At the PBEsol level, neutral V_H (2-fold site) in Sr2H3B5O11 [C2, No. 5] (42-atom simulation cell, with respect to the elemental phases) shows a formation energy of 3.29 eV.
According to r2SCAN+rVV10, the (100) face of BaTiNiAs2 [I-4m2, No. 119] (thickness t = 6.0 Å) has a magnetic moment per atom of 0.19 μ_B/atom.
According to HSE06, InAl2P2Sb [I-4m2, No. 119] has a V/N of 24.9 Å^3/atom.
At the r2SCAN level, a neutral Ga-on-As antisite (site 7 of 8) in GaAl3As4 [P3m1] (64-atom cell) shows a mean radial displacement of the defect's first coordination shell (positive outward) of 0.058 Å and a maximum host-atom displacement of 0.100 Å.
At the r2SCAN level, neutral H_i in tin sesquiselenide (Sn2Se3) [Cc, No. 9] (supercell size: 30 atoms) shows a maximum host-atom displacement of 1.542 Å.
According to BEEF-vdW, Ti4Rh5Al [P4/mmm, No. 123] has a DOS near E_F (about ±0.2 eV) of 0.998 states/eV per atom.
At the r2SCAN0 level, zinc-blende InSb [F-43m] (remark: doubtful: differences from other cells or methods may come from unequal k-meshes, smearings or other settings) shows a calculated widest DOS gap near the Fermi level E_F of 1.550 eV and a calculated gap between the highest occupied and lowest unoccupied levels of 1.550 eV. As measured, InSb (F-43m) has a band gap of 0.17 eV (zinc blende, 300 K, FTIR transmittance).
According to SevenNet-0+D3(BJ) (machine-learned potential), neutral V_Hf (site 1 of 4) in Hf4SSe3Te4 [Pm, No. 6] (24-atom simulation cell, with respect to the elemental phases) has a formation energy of 3.67 eV.